Comparing methods with experiment: volume

C6H7Br2N (P21/c). Calculations give 11.92 Å³/atom with r2SCAN+rVV10. In the lab it is 12.32 Å³/atom (133 K, diffraction).

full-Heusler ScCo2Sn. Calculations give 15.03 Å³/atom with r²SCAN, 14.31 Å³/atom with PBEsol, 13.83 Å³/atom with LDA, 14.42 Å³/atom with OFR2 and 14.96 Å³/atom with PBE. Experiment gives 14.81 Å³/atom (diffraction).

L12 TiPt3 (Pm-3m). Calculations give 14.52 Å³/atom with LDA, 15.37 Å³/atom with PBE, 14.81 Å³/atom with PBEsol, 15.07 Å³/atom with r²SCAN and 14.94 Å³/atom with HSE06. In the lab it is 14.80 Å³/atom (diffraction).

K3Au5In (Imma). Calculations give 27.03 Å³/atom with PBE, 25.35 Å³/atom with r2SCAN+rVV10 and 25.96 Å³/atom with r²SCAN. In the lab it is 25.80 Å³/atom (293 K, diffraction).

C5H8BF3N2 (P21/m). Calculations give 8.79 Å³/atom with r2SCAN+rVV10. Experiment gives 9.34 Å³/atom (173 K, diffraction).

C8H11N5 (P-1). Calculations give 9.04 Å³/atom with r2SCAN+rVV10. Measurements give 9.57 Å³/atom (173 K, diffraction).

ErNi4As2 (P42/mnm). Calculations give 13.68 Å³/atom with r²SCAN and 13.98 Å³/atom with PBE. Measurements give 13.98 Å³/atom (diffraction).

Fe2Mo2O7(SeO3)2·H2O (C2/c). Calculations give 12.38 Å³/atom with r2SCAN+U. In the lab it is 12.29 Å³/atom (293 K, diffraction).

C14H14CuN4O8 (P-1). Calculations give 8.75 Å³/atom with r2SCAN+rVV10. In the lab it is 9.10 Å³/atom (130 K, diffraction).

gamma-FeO2H (Cmcm). Calculations give 8.72 Å³/atom with r2SCAN+U+rVV10, 8.7 Å³/atom with r²SCAN and 8.8 Å³/atom with r2SCAN+U. Measurements give 9.26 Å³/atom (diffraction).

C6H5F3N2OS (Pnma). Calculations give 10.56 Å³/atom with r2SCAN+rVV10. Experiment gives 11.46 Å³/atom (diffraction).

rock-salt ScSb (Fm-3m). Calculations give 25.51 Å³/atom with PBE, 23.65 Å³/atom with LDA, 25.44 Å³/atom with r²SCAN, 25.72 Å³/atom with PBE+SOC and 24.44 Å³/atom with PBEsol. Measurements give 25.14 Å³/atom (diffraction), 24.87 Å³/atom (diffraction) and 25.05 Å³/atom (diffraction).